We ran DFT-r2SCAN on HfTi4N5 (space group I4/m) and found that its volume is 10.0 Å³/atom. In experiments on Rh2Ga9 (Pc), the volume is 16.40 Å³/atom (diffraction). When Rh2Ga9 (space group I4/m) is calculated with DFT-r2SCAN, the volume is 17.3 Å³/atom. We ran r²SCAN+rVV10 on BaPr3Cu4 (space group P3m1) (remark: 4f moments left out; the magnetic order is undecided) and found that its magnetic moment per atom is 0.05 μ_B/atom. When tetragonal Sc2ZnN (space group P4/nmm, #129) is calculated with DFT-r2SCAN, the shear modulus μ is 73 GPa and the Young's modulus E is 180 GPa. As measured, ZrO2 (P21/c) has a cohesive energy of 7.59 eV per atom (atomization enthalpy at 298 K, from measured heats, thermochemical cycle). As measured, ZrO2 (monoclinic, P21/c) has a density of 5.65 g/cm³. We ran DFT-r2SCAN on orthorhombic-I ZrO2 (space group Pbca) and found that its density is 6.04 g/cm^3, its energy relative to competing phases is 13 meV/atom and its cohesive energy per atom is 7.52 eV per atom. We ran DFT-r2SCAN on the orthorhombic LuBiS3 (121) surface (space group Pnma, #62) and found that its specific surface energy is 0.63 J m-2. When LiLaSnBi (space group P4/nmm) is calculated with r²SCAN+rVV10, the compression modulus is 45 GPa. When the trigonal Mg2ScAsSe2 (01-12) surface (space group P3m1, #156) is calculated with r²SCAN+rVV10, the specific surface energy is 0.63 J m-2. We ran DFT-r2SCAN on Ti4Si2N7 (space group R-3m) and found that its density is 4.41 g/cm^3, its cohesive energy per atom is 6.34 eV per atom and its density of states at the Fermi level is 0.243 per eV per atom. We ran Boltzmann equation in r²SCAN on tetragonal La2MoO6 (space group I41/acd, #142) and found that its wave-like tunneling fraction of the lattice thermal conductivity at room temperature from the Boltzmann transport equation with r2SCAN is 17.73 %, its ratio of κL in the most conductive direction to that in the least conductive at room temperature (Boltzmann transport, r²SCAN) is 1.42, its lowest directional κL at room temperature (r2SCAN, phonon BTE) is 2.43 W/(m K), its r2SCAN Boltzmann-equation mean phonon linewidth relative to frequency at room temperature is 3.06 % and its avg. lattice thermal conductivity (LTC) at room temperature with the r2SCAN meta-GGA is 3.1 W/(m K). When rhombohedral TlInS2 (space group R-3m, #166) (temperature: 300) is calculated with Boltzmann equation in r²SCAN, the r2SCAN Boltzmann-equation mean phonon linewidth relative to frequency at room temperature is 9.45 %. We ran DFT-r2SCAN on CuBe3GaO5 (space group R3m) and found that its calculated energy band gap is 2.78 eV. We ran vdW-DF-cx on orthorhombic ThTeSe2 (space group Cmcm, #63) and found that its density is 8.15 g/cm^3, its energy relative to competing phases is 109 meV/atom and its density of states at the Fermi level is 0.35 per eV per atom. When the orthorhombic SeO2 (010) surface (space group Pna21, #33) is calculated with r²SCAN+rVV10, the specific surface energy is 0.30 J m-2. We ran r²SCAN+rVV10 on Ca2In13Sb (space group P4/mmm) and found that its compression modulus is 44 GPa. When the hexagonal Zr2S (10-11) surface (space group P63/mmc, #194) is calculated with DFT-r2SCAN, the specific surface energy is 1.80 J m-2. We ran DFT-r2SCAN on orthorhombic Hf2ZrN4 (space group Cmcm, #63) and found that its density is 9.99 g/cm^3, its energy relative to competing phases is -3 meV/atom and its cohesive energy per atom is 7.22 eV per atom. When Be3CoS4 (space group I-42m) (temperature: 300) is calculated with Boltzmann equation in the hybrid HSE06, the HSE06 mean relative line width of the phonon modes at room temperature from the Peierls-Boltzmann equation is 0.38 % and the proportion of lattice thermal conductivity due to interband phonon tunnelling at room temperature (Boltzmann transport, HSE06) is 0.28 %. We ran DFT-r2SCAN on half-Heusler LiAlSi and found that its calculated energy band gap is 0.71 eV. We ran DFT-HSE06 on trigonal ordered Ga0.25Al0.75Se (space group P3m1, #156) and found that its volume is 27.7 Å³/atom. When trigonal Li2Ga2Nb2O9 (space group P-3c1, #165) is calculated with DFT-HSE06, the calculated energy band gap is 4.49 eV. When tetragonal CuHgZnGaTe4 (space group I-4, #82) (temperature: 900, bands: hse06, carriers: holes, doping: 19) is calculated with strained cells' stresses (r²SCAN), the P-wave modulus (AMSET input) is 79 GPa. When monoclinic Lu2WO6 (space group P2/c, #13) is calculated with DFT-r2SCAN, the density is 9.75 g/cm^3, the energy relative to competing phases is -48 meV/atom and the cohesive energy per atom is 7.02 eV per atom. We ran Boltzmann equation in r²SCAN, with Hg's mass set to 112.4 on monoclinic HgZn2Sb3 (space group P21/c, #14) (temperature: 300, mass of: Hg, mass: 112.4) and found that its relative coherence contribution to the lattice thermal conductivity at room temperature (BTE, r2SCAN, one element's mass changed) is 15.98 %, its 4-phonon to total scattering rate ratio τ_4ph⁻¹/τ_tot⁻¹ for heat-carrying modes with one element's mass rescaled (phonon BTE, r2SCAN, 300 K) is 19.4 %, its κ-weighted median phonon MFP at room temperature with mass substitution on one element (Boltzmann transport, r2SCAN meta-GGA) is 82.4 nm, its κL along a at room temperature (BTE, r2SCAN, one element's mass modified) is 1.29 W/(m K), its r2SCAN lattice thermal conductivity κ_lat in the b direction at room temperature from the Boltzmann transport equation with one element's mass altered is 0.72 W/(m K) and its κL along c at room temperature (r2SCAN BTE, mass of one atomic species changed) is 1.11 W/(m K).